DFT results

MVS run on SnZnS2 in P6_3mc finished: hole mass (harmonic mean over directions) = 0.630 m_e
DFT-r2SCAN run on Mg2Pb3S3Se2 in Imm2, at 2 gigapascals finished: hole mass (harmonic mean over directions) = 0.257 m_e
DFT-PBEsol run on LiSr2AuO4 in P4/mmm, +2% biaxial strain in the (001) plane, other dimensions held finished: hole mass (harmonic mean over directions) = 1.308 m_e, energy relative to the unstrained cell = 9.462 meV/atom, mean in-plane stress, positive in tension = 5.399 GPa
MS-PBEl run on Tl2RbAsF6 in Fm-3m finished: hole mass (harmonic mean over directions) = 1.902 m_e
DFT-r2SCAN run on BaLaFeSnO6 in Pc (remark: not the ground state; doubtful) finished: hole mass (harmonic mean over directions) = 1.445 m_e
DFT-PBEsol run on MgCd4STe4 in I-4m2 finished: hole mass (harmonic mean over directions) = 0.213 m_e, shear modulus (Hill average) = 13.81 GPa, Young's modulus (Hill average) = 37.47 GPa, elastic constant C11 = 67.63 GPa, elastic constant C12 = 26.58 GPa
DFT-r2SCAN run on BaZrSn2O7 in C2 (remark: doubtful: two programs disagree under PBEsol) finished: hole mass (harmonic mean over directions) = 2.990 m_e
DFT-r2SCAN run on GdInSe2 in R-3m finished: hole mass (harmonic mean over directions) = 0.214 m_e, largest spin moment on one atom = 6.774 μB
SCAN run on Li2MnCl4 in I-4 (remark: doubtful) finished: hole mass (harmonic mean over directions) = 3.546 m_e
DFT-PBEsol run on HgMg4S5 in I-4, under uniaxial strain of +4.5% in the [110] direction, other dimensions fixed finished: hole mass (harmonic mean over directions) = 0.673 m_e, energy relative to the unstrained cell = 11.33 meV/atom, uniaxial stress, positive in tension = 3.504 GPa
DFT-PBEsol run on K2TaSBr5 in I4mm (remark: doubtful) finished: hole mass (harmonic mean over directions) = 1.119 m_e
r2SCAN+rVV10 run on C14H12N2O4 in P-1 (remark: doubtful: the cell may not be fully relaxed) finished: hole mass (harmonic mean over directions) = 3.604 m_e
DFT (LDA) run on C4Cl6 in C2/m (remark: doubtful: it relaxed to a cell whose proportions differ from the given one's by over 8%) finished: hole mass (harmonic mean over directions) = 1.587 m_e
TASK run on palmierite-type Ba3Nb2O8 finished: hole mass (harmonic mean over directions) = 1.648 m_e
DFT-PBEsol run on Zr3Pd4Sb4 in I-42m finished: hole mass (harmonic mean over directions) = 0.599 m_e
DFT-HSE06 run on α-NiMoO4 in C2/m, +1.6% biaxial strain in the (001) plane finished: hole mass (harmonic mean over directions) = 1.363 m_e, largest spin moment on one atom = 1.751 μB, energy relative to the unstrained cell = 3.647 meV/atom, mean in-plane stress, positive in tension = 2.881 GPa; vs measured: unstrained NiMoO4 (C2/m): ordered moment = 1.45 μB (for Ni, 1.5 K, neutron powder diffraction)
HSE06+D3 run on C10H14O4Pt in P-1 (remark: doubtful) finished: hole mass (harmonic mean over directions) = 2.252 m_e
DFT-r2SCAN run on NaAgBaMnV2O8 in P3m1 (remark: doubtful) finished: hole mass (harmonic mean over directions) = 5.311 m_e
DFT-PBEsol run on Si3GeC2 in Cmc2_1 finished: hole mass (harmonic mean over directions) = 0.576 m_e
DFT-r2SCAN run on Be2SSe in I-42d, under biaxial strain of -1% in the (100) plane finished: hole mass (harmonic mean over directions) = 0.490 m_e, energy relative to the unstrained cell = 1.696 meV/atom, mean in-plane stress, positive in tension = -1.668 GPa
SCAN run on Rb2SeBr6 in Fm-3m, in the Rb2SeCl6 lattice (remark: doubtful) finished: hole mass (harmonic mean over directions) = 0.816 m_e
DFT-PBEsol run on In7AlP8 in Amm2 finished: hole mass (harmonic mean over directions) = 0.159 m_e, shear modulus (Hill average) = 33.74 GPa, Young's modulus (Hill average) = 87.09 GPa, Poisson's ratio (Hill average) = 0.291, Vickers hardness (empirical estimate) = 5.095 GPa
DFT-PBEsol run on baddeleyite-type titania (remark: doubtful) finished: hole mass (harmonic mean over directions) = 1.487 m_e; vs measured: TiO2 (anatase, I41/amd): hole mass = 0.8 m_e (298 K)
DFT-PBEsol run on RbTiSe2 in C2/c (remark: doubtful: the gap is so narrow that the bands may be inverted) finished: hole mass (harmonic mean over directions) = 2.895 m_e
r2SCAN+D3(BJ) run on O1-nickel dioxide, sheared by +1.12% between the [11-20] and [1-100] axes (remark: doubtful) finished: hole mass (harmonic mean over directions) = 3.489 m_e
MS0 run on Cs4CdIn2Cl12 in R-3m (remark: doubtful) finished: hole mass (harmonic mean over directions) = 1.959 m_e
DFT (LDA) run on Cs3AsS4 in I-43m finished: hole mass (harmonic mean over directions) = 2.459 m_e
SCAN+rVV10 run on CuAl3P2Se2 in P-4m2 finished: hole mass (harmonic mean over directions) = 0.640 m_e
vdW-DF3-opt2 run on Rb2GeBr2I2 in I4/mmm finished: hole mass (harmonic mean over directions) = 0.163 m_e, shear modulus (Hill average) = 7.16 GPa, Young's modulus (Hill average) = 18.93 GPa, elastic constant C11 = 42.30 GPa, elastic constant C12 = 8.31 GPa
DFT (LDA) run on C6BrI2N3O6 in C2 finished: hole mass (harmonic mean over directions) = 1.756 m_e
DFT-r2SCAN run on ZrMo2Se8 in P-3m1 finished: hole mass (harmonic mean over directions) = 0.504 m_e
DFT-r2SCAN run on Cd2HgZnS4 in Cm finished: hole mass (harmonic mean over directions) = 0.301 m_e